First-principles data

Task: estimate the GLLB-SC result for Ga2O3 (gallia) (P3_121) (remark: doubtful).
Answer: direction-averaged hole mass m_h (harmonic mean) 2.167 m0

Q: What does EAM (force field) give for Fe8PtNi3 (P-3m1) (+0.75% uniaxial strain along [0001])?
A: The atomic volume is 11.7 Å3/atom.

Task: estimate the SevenNet-l3i5 (machine-learned potential) result for PtGeNi2Si4 (P2/m).
Answer: E_form -0.31 eV atom⁻¹

Task: estimate the DFT (PBE) result for PdAuSn8 (C222) (-2% biaxial strain in the (001) plane).
Answer: largest Sn–ligand distance in the first coordination shell 3.072 Å and lattice strain Δd/d_0 of the (001) planes 1.575 %

Q: What does HSEsol give for FeCl2 (iron dichloride) (C2/m) (+1.5% uniaxial strain along [010]) (remark: not the ground state)?
A: The largest single-site spin moment (m_max) is 3.638 μ_B.
In experiments on unstrained FeCl2 (rhombohedral, R-3m), the ordered moment is 4.5 μB (for Fe, neutron diffraction).

Task: estimate the DFT (PBEsol) result for HgZnBiBr (P3m1) (on the lattice of HgZnBiI).
Answer: computed band-gap energy 0.00 eV

Task: estimate the r2SCAN+rVV10 result for MgSc2O4 (I4/mmm).
Answer: atomic volume 10.7 Å3/atom

Q: What does DFT (PBEsol) give for MnFeCo2 (Imm2) (+1.2% biaxial strain in the (001) plane)?
A: The unit-cell parameter a is 2.825 Å, the lattice parameter b is 4.006 Å, the cell length c is 7.959 Å, the crystallographic density D_x is 8.433 g cm⁻³, the mean nearest-neighbour distance is 2.421 Å and the minimum distance from Fe to its nearest neighbors is 2.406 Å.

Task: estimate the DFT (r2SCAN) result for SrAl2HfO6 (R32).
Answer: E_form -3.28 eV atom⁻¹

Task: estimate the PET-OMat-S+D3(BJ) (machine-learned potential) result for orthorhombic perovskite strontium zirconium oxide (Pnma) (-1.5% uniaxial strain along [010]).
Answer: atomic volume 13.8 Å3/atom
As measured, unstrained SrZrO3 (Pnma) has a volume of 13.79 Å³/atom (diffraction).

Task: estimate the DFT (PBEsol) result for ordered Ta0.5Nb0.5P (Pmm2).
Answer: atomic volume 15.5 Å3/atom

Task: estimate the DFT (r2SCAN) result for tetragonal rutile tin(IV) oxide.
Answer: isotropic shear modulus μ (Hill approximation) 98.85 GPa, Hill-averaged Young's modulus 256.0 GPa, stiffness matrix element C11 256.3 GPa, stiffness matrix element C12 175.8 GPa, stiffness matrix element C13 151.2 GPa and stiffness matrix element C33 436.2 GPa
Experiment gives it a shear modulus of 98 GPa (polycrystal, ultrasonic), a Young's modulus of 236 GPa (298 K), a C11 of 262 GPa (single crystal, ultrasonic pulse superposition), a C12 of 177.2 GPa (single crystal), a C13 of 155.5 GPa (cassiterite (rutile structure), 298 K) and a C33 of 449.6 GPa (cassiterite (rutile structure), 298 K).

Task: estimate the GFN1-xTB (tight binding) result for MoWSe4 (P-3m1) (+2.4% uniaxial strain along [11-20]).
Answer: direction-averaged hole mass m_h (harmonic mean) 0.730 m0, total energy per atom referenced to zero strain 4.819 meV per atom and σ (uniaxial, tension positive) 3.249 GPa

Task: estimate the LAK result for BiVSe4 (P-6m2).
Answer: electronic density of states near the Fermi level (within about 0.2 eV) 0.419 states/eV per atom, spin polarization near the Fermi level 21.67 % and largest single-site spin moment (m_max) 1.284 μ_B

Task: estimate the MACE-MPA-0 (machine-learned potential) result for MnFeRh2 (P4/mmm).
Answer: E_form -0.14 eV atom⁻¹

Q: What does PBE+D3(BJ) give for WMoS2Te2 (P-6m2) (+0.5% uniaxial strain along [0001])?
A: The avg. transverse strain ε_T is -0.028 %.

Task: estimate the PBE+D3(BJ) result for W3ReSe8 (P-6m2) (at 4.5 GPa).
Answer: atomic volume 18.4 Å3/atom

Q: What does DFT (PBEsol) give for tetragonal Ru2Si3 (P-4c2)?
A: The m_e* is 1.40 m0.
Experimentally, Ru2Si3 (orthorhombic, Pbcn) has an electron mass of 3.9 m_e (Hall mobility and Seebeck).

Q: What does DFT (PBEsol) give for Pt5Rh3 (I4/mmm) (+1% biaxial strain in the (001) plane)?
A: The unit-cell parameter a is 5.527 Å, the cell length c is 7.634 Å, the crystallographic density D_x is 18.29 g cm⁻³, the mean nearest-neighbour distance is 2.731 Å, the minimum distance from Pt to its nearest neighbors is 2.731 Å and the largest Pt–ligand distance in the first coordination shell is 2.763 Å.

Q: What does DFT (PBE) give for CaAgP (P-62m)?
A: The computed band-gap energy is 0.00 eV.

Q: What does DFT (r2SCAN) give for LuVCd (I4mm) (remark: not the ground state; doubtful: it includes the strain energy of another functional's geometry)?
A: The E_form is 0.04 eV atom⁻¹.

Q: What does DFT (PBE) give for dolomite-type MgCdC2O6 (+3.6% shear strain between [1-100] and [0001])?
A: The total energy per atom referenced to zero strain is 1.613 meV per atom and the shear stress is 1.335 GPa.

Q: What does DFT (PBE) give for TiO2(B) (C2/m)?
A: The atomic volume is 12.2 Å3/atom.
When TiO2 (P42/mnm) is measured, the volume is 10.40 Å³/atom (diffraction).

Task: estimate the DFT (PBE) result for ordered ZnS0.5Se0.5 (F-43m).
Answer: E_form -0.74 eV atom⁻¹